DFT results

| Crystal | Space group | Case | Functional | Remark | Result | experiment |
|---|---|---|---|---|---|---|
| wurtzite SiC | - | shear strain of +1.5% between the [11̄00] and [112̄0] directions | r²SCAN | - | frequency of the lowest Γ-point optical mode (negative values denote imaginary frequencies) 269.6 cm⁻¹; one-third of the trace of the high-frequency dielectric tensor 6.589; directionally averaged long-wavelength refractive index 2.567 | unstrained SiC (2H, P63mc): refractive index = 2.6686 (at 500 nm); unstrained SiC (P63mc): electronic permittivity = 6.51 (in the basal plane, long-wavelength limit of Cauchy fit to measured indices) |
| ordered InP₀.₂As₀.₄Sb₀.₄ | C2/m, #12 | shear strain of +6.75% between the [001] and [010] directions | r²SCAN | - | frequency of the lowest Γ-point optical mode (negative values denote imaginary frequencies) 15.04 cm⁻¹ | - |
| Cl2 Cs2 F4 Ti1 | C2/m, #12 | ε_biax = +1.6% in the (001) plane | PBEsol | - | frequency of the lowest Γ-point optical mode (negative values denote imaginary frequencies) 41.00 cm⁻¹; one-third of the trace of the high-frequency dielectric tensor 2.368; directionally averaged long-wavelength refractive index 1.539 | - |
| Sc2PtPd | Fm-3m | - | PET-MAD-S 1.6 (machine-learned potential) | - | frequency of the lowest Γ-point optical mode (negative values denote imaginary frequencies) 69.36 cm⁻¹ | - |
| MoP2 | C2/m | at 9 GPa | PBEsol | - | frequency of the lowest Γ-point optical mode (negative values denote imaginary frequencies) 190.9 cm⁻¹ | - |
| Sr2Au3Ga | Pmm2 | - | r²SCAN | - | frequency of the lowest Γ-point optical mode (negative values denote imaginary frequencies) 50.11 cm⁻¹ | - |
| Ag3 Nb4 | P6/mmm, #191 | - | PBEsol | - | frequency of the lowest Γ-point optical mode (negative values denote imaginary frequencies) 85.61 cm⁻¹ | - |
| In1 La2 Si2 | Immm, #71 | - | PBEsol | - | frequency of the lowest Γ-point optical mode (negative values denote imaginary frequencies) 93.21 cm⁻¹; λe-ph 0.411; conduction-electron mean free path at 300 K 5.358 nm | - |
| C1 Ge1 Si6 | P3m1, #156 | - | SG4 | - | frequency of the lowest Γ-point optical mode (negative values denote imaginary frequencies) 54.08 cm⁻¹ | - |
| AgSn2Sb | R3m | - | PET-OMAD-S (machine-learned potential) | - | frequency of the lowest Γ-point optical mode (negative values denote imaginary frequencies) 75.50 cm⁻¹ | - |
| SrPtBi2 | Cmmm | - | HISS | - | frequency of the lowest Γ-point optical mode (negative values denote imaginary frequencies) 64.14 cm⁻¹ | - |
| CdZn4Se5 | I-4m2 | on the lattice of MgZn4Se5 | PET-MAD-S 1.6 (machine-learned potential) | - | frequency of the lowest Γ-point optical mode (negative values denote imaginary frequencies) 40.37 cm⁻¹ | - |
| Bi1 Cu1 Sn1 | P6₃mc, #186 | under 4 GPa pressure | HSE06 | doubtful: it relaxed to a cell whose proportions differ from the given one's by over 8% | frequency of the lowest Γ-point optical mode (negative values denote imaginary frequencies) 43.03 cm⁻¹ | - |
| Ge1 Hg1 S1 | P3m1, #156 | - | BEEF-vdW | - | frequency of the lowest Γ-point optical mode (negative values denote imaginary frequencies) 19.14 cm⁻¹ | - |
| 2H-GaP | - | ε_biax = +1.5% in the (112̄0) plane | BLYP | - | frequency of the lowest Γ-point optical mode (negative values denote imaginary frequencies) 82.19 cm⁻¹ | - |
| O2 Te1 | C2, #5 | ε_biax = -3% in the (100) plane | r²SCAN | - | frequency of the lowest Γ-point optical mode (negative values denote imaginary frequencies) 112.3 cm⁻¹; one-third of the trace of the high-frequency dielectric tensor 4.516; directionally averaged long-wavelength refractive index 2.125 | unstrained O2 Te1 (alpha, tetragonal paratellurite, P41212): electronic permittivity = 5.38 (single crystal, along c, 300 K, FT-IR reflectance); unstrained O2 Te1 (phase not stated): refractive index = 2.26 (at 633 nm, circularly polarised light) |
| Al1 O6 Sb2 Sc1 | R3m, #160 | - | r²SCAN | - | frequency of the lowest Γ-point optical mode (negative values denote imaginary frequencies) 71.76 cm⁻¹; one-third of the trace of the high-frequency dielectric tensor 4.524; directionally averaged long-wavelength refractive index 2.127; birefringence n∥ − n⊥ relative to the optic axis -0.097 | - |
| Ni1 Ta7 | P4/mmm, #123 | - | PET-OMat-S (machine-learned potential) | - | frequency of the lowest Γ-point optical mode (negative values denote imaginary frequencies) 95.62 cm⁻¹ | - |
| BaNi2Cd | R-3m | - | PBEsol | - | frequency of the lowest Γ-point optical mode (negative values denote imaginary frequencies) 51.27 cm⁻¹ | - |
| Cu1 Sr2 | Pnnm, #58 | - | vdW-DF-C09 | - | frequency of the lowest Γ-point optical mode (negative values denote imaginary frequencies) 35.82 cm⁻¹ | - |
| Cd3 Se1 Te5 Zn3 | P3m1, #156 | under 1.5 GPa pressure | PBEsol | - | frequency of the lowest Γ-point optical mode (negative values denote imaginary frequencies) 18.29 cm⁻¹ | - |
| ZrTiPt2Si2 | P-4m2 | -1.5% biaxial strain in the (001) plane | r²SCAN | - | frequency of the lowest Γ-point optical mode (negative values denote imaginary frequencies) 106.0 cm⁻¹ | - |
| ordered Hf₀.₅Ti₁.₅Cu | P4mm, #99 | - | PBEsol | - | frequency of the lowest Γ-point optical mode (negative values denote imaginary frequencies) 88.35 cm⁻¹; ρph(300 K) in the ab plane 32.31 μΩ-cm; phonon-limited resistivity along the c axis at 300 K 42.84 μΩ-cm; λe-ph 0.314; conduction-electron mean free path at 300 K 5.818 nm | - |
| ordered Sc₀.₅In₀.₂₅Ga₀.₂₅N | R3m, #160 | - | r²SCAN+D3(BJ) | - | frequency of the lowest Γ-point optical mode (negative values denote imaginary frequencies) 108.4 cm⁻¹; one-third of the trace of the high-frequency dielectric tensor 8.533; directionally averaged long-wavelength refractive index 2.921 | - |
| Hf1 Nb1 Se4 | P2/m, #10 | - | HSE06+D3(BJ) | - | frequency of the lowest Γ-point optical mode (negative values denote imaginary frequencies) 91.08 cm⁻¹ | - |
| Ca1 F2 | P4₂/mnm, #136 | - | PBEsol | - | frequency of the lowest Γ-point optical mode (negative values denote imaginary frequencies) 41.37 cm⁻¹; average lattice thermal conductivity at 300 K 7.925 W/mK; in-plane (⊥ c) lattice thermal conductivity at 300 K 6.548 W/mK; lattice thermal conductivity parallel to c (300 K) 10.68 W/mK; directionally averaged lattice thermal conductivity at 300 K without isotope scattering 7.951 W/mK | Ca1 F2 (cubic, Fm-3m): thermal conductivity = 10 W/(m K); Ca1 F2 (fluorite, Fm-3m): thermal conductivity = 9.71 W/(m K) |
| As1 Cs1 Li2 | Pmmn, #59 | - | PET-OMat-S (machine-learned potential) | - | frequency of the lowest Γ-point optical mode (negative values denote imaginary frequencies) -31.87 cm⁻¹ | - |
| Co2 Ir1 Si3 | P4/mmm, #123 | - | r²SCAN | - | frequency of the lowest Γ-point optical mode (negative values denote imaginary frequencies) 81.55 cm⁻¹ | - |
| Sc2ZnIn | P4/mmm | - | HSE06 | - | frequency of the lowest Γ-point optical mode (negative values denote imaginary frequencies) 114.5 cm⁻¹ | - |
| ordered Cd₀.₂₅Hg₀.₇₅S₀.₅Te₀.₅ | R3m, #160 | - | r²SCAN | - | frequency of the lowest Γ-point optical mode (negative values denote imaginary frequencies) 16.94 cm⁻¹ | - |
| Al3B2As5 | R3m | -1.2% biaxial strain in the (10-10) plane | PET-OMat-S (machine-learned potential) | - | frequency of the lowest Γ-point optical mode (negative values denote imaginary frequencies) 49.79 cm⁻¹ | - |
| Ac1 F6 Ga1 | R3̄m, #166 | under 4 GPa pressure | HSE06 | - | frequency of the lowest Γ-point optical mode (negative values denote imaginary frequencies) -67.19 cm⁻¹ | - |